Task: estimate the r2SCAN result for La<sub>2</sub>GaScO<sub>6</sub> (P4/mmm).
Answer: computed electronic band gap 3.38 eV

Q: What does PBE+D3(BJ) give for ReSTe (P-6m2)?
A: The volume per atom is 20.1 A^3/atom.
When ReSTe (F-43m) is measured, the volume is 21.19 Å³/atom (diffraction).

Q: What does MACE-MPA-0 (machine-learned potential) give for TiWGe<sub>2</sub>Si<sub>2</sub> (C2)?
A: The min. optical phonon freq. at Γ (imag. as negative) is 107.5 cm⁻¹.

Q: What does PBE give for goethite (HFeO2) (Pnma) (+3% biaxial strain in the (010) plane, other dimensions held)?
A: The maximum local spin moment is 3.700 μB and the ⟨σ<sub>∥</sub>⟩ (tension positive) is 4.833 GPa.
In the lab, HFeO2 (Pnma) shows an ordered moment of 3.64 μB (for Fe, at 65 K, by neutron diffraction, on a powder).